{"compound": "Sc3Sb3SeS2Te6", "system": "2D form", "method": "PBEsol", "remark": "doubtful", "IP [eV]": 4.20}
{"compound": "monoclinic Cu2GeS3", "system": "(010) surface plane, film 17.0 angstroms in thickness", "method": "LDA", "IP [eV]": 5.30}
{"compound": "monoclinic CdMg3Te4", "space_group": "Pm", "method": "rev-vdW-DF2", "reciprocal of the direction-averaged inverse hole effective mass [m_e]": 0.415}
{"compound": "monoclinic Sb4S3Te3", "space_group": "Cm", "method": "r2SCAN+rVV10", "calculated E_gap [eV]": 0.00}
{"compound": "HfZr2TiO8", "space_group": "Amm2", "method": "PBE", "remark": "doubtful: it includes the strain energy of another functional's geometry", "mixing energy relative to HfZr3O8 and HfTi3O8 in the Amm2 structure [meV per atom]": 35.94}
{"compound": "monoclinic VW4Ge3Si7", "space_group": "Cm", "system": "point defect Va_Si[0] (site 6 of 7), 30-site supercell, all Δμ = 0 relative to the elemental phases", "method": "r²SCAN", "remark": "doubtful: it includes the strain energy of another functional's geometry", "formation energy E_f [eV]": 2.61}
{"compound": "hcp Cd", "space_group": "P6_3/mmc", "method": "WC", "density of states within about 0.4 eV of the Fermi energy [states/eV per atom]": 0.239}
{"compound": "monoclinic PdAs2", "space_group": "C2/c", "system": "point defect Pt_Pd, 1/18 substitution", "method": "LDA", "substitution energy [eV]": -0.16}
{"compound": "trigonal W2MoCrN4", "space_group": "P-3m1", "system": "point defect v_W[0], 32-site supercell", "method": "PBEsol", "remark": "doubtful", "average outward displacement of the defect's nearest neighbors [Å]": 0.026, "greatest distance moved by any host atom [Å]": 0.190}
{"compound": "WMoSe4", "space_group": "Pmma", "method": "LDA", "calculated minimum direct band gap [eV]": 1.024, "experimental value": "WMoSe4 (alloy, P63/mmc): smallest direct gap 1.56 eV (optical absorption at room temperature)"}
{"compound": "trigonal SnGeSi", "space_group": "P3m1", "method": "PBE", "remark": "doubtful", "density of states within about 0.2 eV of the Fermi energy [states/eV per atom]": 0.031}
{"compound": "wolframite-type ScTaO4", "system": "(001) surface plane, film 10.3 angstroms in thickness", "method": "LDA", "remark": "doubtful: it includes the strain energy of another functional's geometry", "surface energy σ [J m-2]": 1.63}
{"compound": "rutile TiO2", "space_group": "P4_2/mnm", "system": "(001) surface plane, film 4.4 angstroms in thickness", "method": "HSEsol", "calculated E_gap [eV]": 2.88, "experimental value": "bulk TiO2 (rutile, P42/mnm): band gap 3.1 eV (nominal reported gap)"}
{"compound": "orthorhombic ZnCdAl4O8", "space_group": "Amm2", "method": "PBEsol", "mean interatomic distance between cadmium and its 6 nearest neighbouring atoms [Å]": 2.305}
{"compound": "trigonal HgZnS2", "space_group": "P3m1", "system": "(11-20) surface plane, film 3.9 angstroms in thickness", "method": "PBEsol", "IP [eV]": 6.08}
{"compound": "monoclinic GeSi2N4", "space_group": "P2_1/m", "method": "PBE", "remark": "doubtful: it includes the strain energy of another functional's geometry", "ΔHf [eV/atom]": -0.65}
{"compound": "monoclinic FeNiP4", "space_group": "P2/m", "system": "(110) surface plane, film 7.5 angstroms in thickness", "method": "PBEsol", "remark": "doubtful", "vacuum work function [eV]": 5.23}
{"compound": "rhombohedral AuCrS2", "space_group": "R-3m", "method": "PBEsol", "calculated widest gap in the density of states around EF [eV]": 0.454, "calculated HOMO-LUMO energy gap ΔEHL [eV]": 0.454}
{"compound": "rhombohedral CdZnSe2", "space_group": "R3m", "method": "PBEsol+D3(BJ)", "V/N [Å3/atom]": 24.9}
{"compound": "Al3PAs2", "space_group": "P3m1", "system": "(11-20) surface, 8.0 Å film", "method": "PBE+D3(BJ)", "IP [eV]": 5.47}
{"compound": "hexagonal TaWS4", "space_group": "P-6m2", "system": "point defect v_W[0], 24-site supercell", "method": "r²SCAN", "density of states within about 0.4 eV of the Fermi energy [states/eV per atom]": 0.607}
{"compound": "orthorhombic HfSn2SiO8", "space_group": "Pmmm", "method": "PBEsol", "ΔHf [eV/atom]": -2.35}
{"compound": "monoclinic ZnSiO3", "space_group": "C2/m", "method": "PBEsol", "calculated minimum direct band gap [eV]": 2.816}
{"compound": "orthorhombic YVSi2", "space_group": "Pmc2_1", "system": "(010) surface plane, film 10.7 angstroms in thickness", "method": "LDA", "density of states within about 0.2 eV of the Fermi energy [states/eV per atom]": 0.860}